DFT results

Q: What does r2SCAN-L give for KHO in P2$_{1}$?
A: The volume per atom is 13.5 A^3/atom.
In experiments on KHO (P21/c), the volume is 14.04 Å³/atom (diffraction).

Q: What does r2SCAN give for PbAuAs in P3m1?
A: The volume per atom is 24.5 A^3/atom.

Task: estimate the r2SCAN+D3(BJ) result for InSc$_{4}$N$_{5}$ in Immm.
Answer: volume per atom 11.5 A^3/atom

Q: What does r2SCAN give for Ta$_{4}$Zr$_{3}$HfN$_{4}$ in I4mm?
A: The volume per atom is 14.4 A^3/atom.

Task: estimate the r2SCAN+rVV10 result for La$_{3}$Te$_{2}$O in C2/m.
Answer: volume per atom 27.2 A^3/atom

Task: estimate the Tersoff (force field) result for SiGe in R-3m (-1.5% biaxial strain parallel to (0001)).
Answer: volume per atom 20.8 A^3/atom

Task: estimate the PBEsol result for Nb$_{2}$HfC in Cmmm.
Answer: volume per atom 15.7 A^3/atom

Q: What does PBEsol give for Cd$_{4}$MgS$_{2}$Se$_{3}$ in R3m?
A: The volume per atom is 26.3 A^3/atom.

Q: What does r2SCAN give for NaKCsSb in P-3m1 (under uniaxial strain of -1.5% in the [11-20] direction)?
A: The volume per atom is 41.5 A^3/atom.

Task: estimate the r2SCAN result for Sn$_{2}$ClF$_{5}$ in I4mm.
Answer: volume per atom 22.2 A^3/atom

Task: estimate the PBEsol result for Co$_{2}$CaSiSb in I4mm.
Answer: volume per atom 16.7 A^3/atom

Q: What does HSE06 give for Tl$_{4}$CdP$_{4}$S in R3m (0.5 GPa)?
A: The volume per atom is 26.8 A^3/atom.